{"compound": "B2 MnPd", "space_group": "Pm-3m", "system": "-1.2% biaxial strain in the (001) plane", "experiment": "unstrained MnPd (Pm-3m): volume = 15.63 Å³/atom (diffraction)", "method": "OFR2", "remark": "not the ground state", "average volume per atom [Å³ per atom]": 14.7}
{"compound": "ordered Sn0.5Ge0.5O", "space_group": "Pc, monoclinic", "method": "r2SCAN+rVV10", "average volume per atom [Å³ per atom]": 17.2}
{"compound": "LaNiO3", "space_group": "Imma", "experiment": "LaNiO3 (R-3c): volume = 11.25 Å³/atom (diffraction)", "method": "MACE-MPA-0 (machine-learned potential)", "average volume per atom [Å³ per atom]": 11.9}
{"compound": "C4O2S4", "space_group": "P21/c, monoclinic", "system": "at a pressure of 1 GPa", "experiment": "C4O2S4 (P21/c) at ambient pressure: volume = 17.27 Å³/atom (293 K, diffraction)", "method": "PET-OMat-S+D3(BJ) (machine-learned potential)", "average volume per atom [Å³ per atom]": 16.1}
{"compound": "Cd8SSe2Te5", "space_group": "Pmm2, orthorhombic", "method": "Stillinger-Weber (force field)", "average volume per atom [Å³ per atom]": 31.1}
{"compound": "Fe2MnNi5", "space_group": "Cmmm, orthorhombic", "method": "PET-OMat-S (machine-learned potential)", "average volume per atom [Å³ per atom]": 11.3}
{"compound": "Ca3Ge4In2", "space_group": "C2/m, monoclinic", "method": "DFT-r2SCAN", "average volume per atom [Å³ per atom]": 24.4}
{"compound": "O4SiTi", "space_group": "F-43m, cubic", "method": "DFT-PBEsol", "average volume per atom [Å³ per atom]": 20.5}